DFT results

formula; symmetry; case; experiment; method; remark; result
bromide of Millon's base; R3m, rhombohedral; pressure: 8 GPa; -; PBE+D3(BJ); -; minimum optical phonon frequency ω_min at the Γ point (imaginary modes negative) 11.69 cm-1
KLaCo2O6; P4/mmm, tetragonal; -; -; DFT-PBEsol; -; net spin moment 0.48 μB/atom
GeSi2O6; C2, monoclinic; -; -; HSE06@PBE; -; calculated bandgap energy 6.69 eV
ordered PtS0.75Se1.25; P3m1, trigonal; (0001) in-plane biaxial strain of +2.4%, no out-of-plane cell relaxation; -; r2SCAN+D3(BJ); -; "total energy per atom referenced to zero strain 16.96 meV per atom; average in-plane stress (tensile positive) 5.395 GPa"
tellurium; Pm-3m, cubic; -2% biaxial strain parallel to (001); -; DFT-PBE; -; "mean density of states in a window of roughly ±0.2 eV centred on EF 0.557 states/eV per atom; Fermi velocity averaged over the Fermi surface 15.45 10⁵ m/s; total energy per atom referenced to zero strain 10.45 meV per atom; average in-plane stress (tensile positive) -2.515 GPa"
Ca3SnI8; P3m1, trigonal; +1% biaxial strain parallel to (0001); -; DFT (LDA); doubtful; hole effective mass (harmonic mean over directions) 1.970 mₑ
TiVGe4; F222, orthorhombic; -; -; DFT-PBE; -; volume per atom 15.5 Å^3/atom
cinnabar CdTe; P3121; -; CdTe (F-43m): volume 34.01 Å³/atom (diffraction); PET-MAD-S 1.6 (machine-learned potential); -; volume per atom 31.4 Å^3/atom
ordered Sn0.5Ge0.5O; Cmc2_1, orthorhombic; -; -; DFT (LDA); -; calculated bandgap energy 1.43 eV
H2Mg2SiO5; Imm2, orthorhombic; -; -; DFT-PBEsol; -; formation energy per atom -2.34 eV atom⁻¹
Hg5S2Se2Te; I-4m2; -; -; PET-OMAD-S+D3(BJ) (machine-learned potential); without LO-TO splitting; maximum zone-center phonon frequency (no LO-TO splitting) 258 cm-1
ordered W0.5Mo0.5Se2; Pmma, orthorhombic; +2% biaxial strain parallel to (100); W0.5Mo0.5Se2 (monolayer, P63/mmc): optical gap 1.57 eV (monolayer, 300 K, photoluminescence); HSE06@PBE; -; calculated bandgap energy 1.14 eV
alpha-germanium nitride; -; uniaxial strain ε = +1.2% along [0001]; -; DFT (LDA); -; electron band mass 0.27 mₑ
CdHgZnTe3; Imm2, orthorhombic; +1.5% biaxial strain parallel to (001); -; DFT-PBEsol; -; volume per atom 32.3 Å^3/atom
Fe3CoB2; Fmm2, orthorhombic; -; -; PBE+rVV10L; -; "mean density of states in a window of roughly ±0.2 eV centred on EF 0.735 states/eV per atom; degree of spin polarisation around EF -17.26 %; largest local spin magnetic moment μ_spin 1.953 μ_B"
Al5BN6; R3; +1.2% uniaxial strain along [0001]; -; DFT-PBEsol; -; "total energy per atom referenced to zero strain 1.369 meV per atom; uniaxial stress (+ tensile, − compressive) 3.991 GPa"